formula & symmetry & case & functional & remark & result & observed \\
\hline
B20 RuGe & P213 & Cl substituting for Ge, 6.25% Cl & hybrid DFT (HSE06) & doubtful: a hybrid seldom loses a moment, so this one has probably kept a false state from its start & computed width of the largest electronic gap close to E$_F$ 0.372 eV; computed energy gap between occupied and unoccupied states 0.000 eV; net spin magnetic moment per cell 0.000 μB; maximum local spin moment 0.000 μB & undoped RuGe (B20 cubic, P213): band gap = 0.15 eV (ceramic, electrical resistivity) \\
Ga$_4$Al$_4$N$_7$P & Pm, monoclinic & neutral Ga vacancy (VGa) (site 4 of 4), 32-atom supercell & PBEsol0 & doubtful: the moment doesn't fit the electron count, so bands are partly filled on this k-mesh & computed width of the largest electronic gap close to E$_F$ 0.785 eV; computed energy gap between occupied and unoccupied states 0.000 eV; net spin magnetic moment per cell 2 μB; maximum local spin moment 0.555 μB & - \\
BaCa$_3$Se$_4$ & P6$_3$/mmc, hexagonal & - & DFT (LDA) & - & computed width of the largest electronic gap close to E$_F$ 1.936 eV; computed energy gap between occupied and unoccupied states 1.936 eV & - \\
In2Ga2SnO8 & C2/m & neutral O vacancy (next to 3 Ga and 1 In), 39-atom cell & SCAN0 & - & computed width of the largest electronic gap close to E$_F$ 2.723 eV; computed energy gap between occupied and unoccupied states 2.723 eV & - \\